| Compound | Symmetry | Functional | Remark | Result | experiment |
|---|---|---|---|---|---|
| Al4P2AsSb | Cm | GW (G₀W₀@PBE) | - | calculated minimum direct band gap 1.569 eV | - |
| zirconium germanate | P21, No. 4 | rigid-ion Morse (force field) | doubtful: it relaxed to a cell whose proportions differ from the given one's by over 8% | volume 11.0 Å3/atom | ZrGeO4 (I41/a): volume = 10.41 Å³/atom (diffraction) |